DFT results

B1 Bi1 N1 Ni1 (P4/nmm, tetragonal) by PBE+D3(BJ) -> mean atomic volume 13.0 Å^3/atom
ordered Si₀.₅Ge₀.₂₅Sn₀.₂₅ (P3m1, trigonal) by PET-MAD-S 1.6 (machine-learned potential) -> mean atomic volume 24.4 Å^3/atom
Ge5 Si1 (I4̄m2, tetragonal) by MACE-MPA-0 (machine-learned potential) -> mean atomic volume 22.8 Å^3/atom
CdHgSe2 (P3m1) by GGA-PBE -> mean atomic volume 30.4 Å^3/atom
calcium cadmium silicide (CaCd₃Si) (P4/nmm, tetragonal) by PET-MAD-S 1.6 (machine-learned potential) -> mean atomic volume 22.8 Å^3/atom
Al1 As1 In1 N1 (P3m1, trigonal) by GGA-PBE -> mean atomic volume 19.4 Å^3/atom
ZnCd3O4 (Pm-3m) by GGA-PBE -> mean atomic volume 12.9 Å^3/atom
O6 Si2 Ti1 (C2, monoclinic) by PET-OMat-S (machine-learned potential) -> mean atomic volume 15.4 Å^3/atom
C1 N1 Zr2 (P4/mmm, tetragonal) by PET-MAD-S 1.6 (machine-learned potential) -> mean atomic volume 12.6 Å^3/atom
rock-salt scandium mononitride by GGA-PBEsol -> mean atomic volume 11.2 Å^3/atom; vs lab value: volume 11.39 Å³/atom (diffraction)
Al1 Bi1 O6 Sc1 Ti1 (R3, rhombohedral) by GGA-PBEsol -> mean atomic volume 11.3 Å^3/atom
Ag8OF3 (P-3m1) by SevenNet-l3i5 (machine-learned potential) -> mean atomic volume 15.5 Å^3/atom
β′-AuZn by RPBE -> mean atomic volume 16.6 Å^3/atom; vs lab value: volume 15.58 Å³/atom (diffraction)
CuO (copper(II) oxide) (P4₂/mmc, tetragonal) by GGA-PBE -> mean atomic volume 11.2 Å^3/atom; vs lab value: CuO (C2/c): volume 10.13 Å³/atom (diffraction)
titanium tin sulfide (TiSnS₄) (Imma, orthorhombic) by GGA-PBEsol -> mean atomic volume 21.6 Å^3/atom
HfTiO4 (P21) by GGA-PBE -> mean atomic volume 10.8 Å^3/atom
TiSn3S4Se4 (C2/m) by r2SCAN meta-GGA -> mean atomic volume 24.6 Å^3/atom
NbW₂Mo₂ intermetallic (C2/m, monoclinic) by MACE-MPA-0 (machine-learned potential) -> mean atomic volume 16.3 Å^3/atom
Pd₂Ni₃ intermetallic (C2/m, monoclinic) by SevenNet-l3i5 (machine-learned potential) -> mean atomic volume 12.8 Å^3/atom
zirconium tantalum carbide (ZrTa₂C₃) (P3̄m1, trigonal) by PET-OMAD-S (machine-learned potential) -> mean atomic volume 11.4 Å^3/atom
eta-AuSn₄ (Ccce, orthorhombic) by GGA-PBE -> mean atomic volume 26.1 Å^3/atom; vs lab value: AuSn4 (Aea2): volume 24.84 Å³/atom (diffraction)
TiAl2 (Cmmm) by GGA-PBEsol -> mean atomic volume 15.6 Å^3/atom; vs lab value: volume 16.09 Å³/atom (diffraction)
Ca4 O1 P1 Sb1 (I4mm, tetragonal) by GGA-PBEsol -> mean atomic volume 23.3 Å^3/atom
NbP (I41md) by SevenNet-0 (machine-learned potential) -> mean atomic volume 16.2 Å^3/atom
Mg3CdS4 (C2/m) by GGA-PBEsol (remark: doubtful: it relaxed to a cell whose proportions differ from the given one's by over 8%) -> mean atomic volume 18.0 Å^3/atom
lithium cobalt arsenide (LiCoAs) (P4/nmm, tetragonal) by SevenNet-0 (machine-learned potential) -> mean atomic volume 14.4 Å^3/atom
ordered Sn₀.₂₅Si₀.₇₅O₂ (Immm, orthorhombic) by r2SCAN meta-GGA -> mean atomic volume 8.9 Å^3/atom
barium tin titanium oxide (Ba₂SnTiO₆) (P4mm, tetragonal) by GGA-PBE -> mean atomic volume 14.1 Å^3/atom
Ta6C2N (P312) by GGA-PBE -> mean atomic volume 13.8 Å^3/atom
lanthanum iridium germanide (LaIrGe₃) (I4mm, tetragonal) by r2SCAN meta-GGA -> mean atomic volume 20.0 Å^3/atom
ZnCdTe2 (P-4m2) by r2SCAN meta-GGA -> mean atomic volume 31.5 Å^3/atom
indium aluminum nitride (InAl₅N₆) (Cm, monoclinic) by PBE+D3(BJ) -> mean atomic volume 11.2 Å^3/atom